In experiments on unstrained Ga2S3 (Cc), the highest zone-centre phonon is 411 cm⁻¹ (powder, infrared spectroscopy). Calculations on hexagonal Ga2S3 (P61) (+2% biaxial strain in the (11-20) plane) with PBEsol (remark: without LO-TO splitting) yield a highest-frequency Γ mode without LO–TO splitting of 392 cm-1.
With PBEsol, we obtain for Rb7LiO4 (No. 215) a formation energy from the elements of -0.96 eV atom⁻¹.
With PET-OMat-S (machine-learned potential), we obtain for Sc2ZrZn (No. 123) a formation energy from the elements of -0.19 eV atom⁻¹.
Calculations on FePdNi4 (F-43m) with HSE06 (remark: doubtful) yield a total magnetic moment per atom of 1.06 Bohr magnetons per atom.
With rSCAN, we obtain for InGa2AsSb2 (No. 156) (-3% biaxial strain in the (10-10) plane) a calculated E_gap of 0.00 eV.
With r²SCAN, we obtain for CuBC4N4 (No. 215) (-3% uniaxial strain along [001]) a calculated minimum direct band gap of 3.555 eV.
Calculations on Zr2MoN (No. 71) with PBEsol yield an average volume per atom of 16.2 A^3/atom.
Calculations on Cr2Ir (Cmcm) with PBEsol yield a lowest Γ-point phonon frequency excluding acoustic modes (imaginary reported as negative) of 104.8 cm-1.
With LDA, we obtain for Na2MnO2 (No. 164) a total magnetic moment per atom of 0.83 Bohr magnetons per atom.
With r²SCAN, we obtain for InGaN2 (No. 160) (at 16 GPa) an average volume per atom of 12.4 A^3/atom.
Calculations on Zn3SeTe2 (No. 186) with WC yield a m_e* of 0.09 m_e.
Calculations on TlGeSbI6 (No. 149) with PBEsol yield an average volume per atom of 41.3 A^3/atom.
With OFR2, we obtain for GdMnCo4 (No. 216) (remark: not the ground state) an average volume per atom of 13.5 A^3/atom.
With PET-OMAD-S (machine-learned potential), we obtain for AuCu2 (No. 71) a bulk modulus of 154 GPa.
With PBEsol, we obtain for Cu2STe (No. 115) (+0.8% biaxial strain in the (100) plane) an average volume per atom of 20.2 A^3/atom.
Calculations on Ga5P4Sb (No. 44) (-0.5% biaxial strain in the (100) plane) with GFN1-xTB (tight binding) yield an average volume per atom of 23.4 A^3/atom.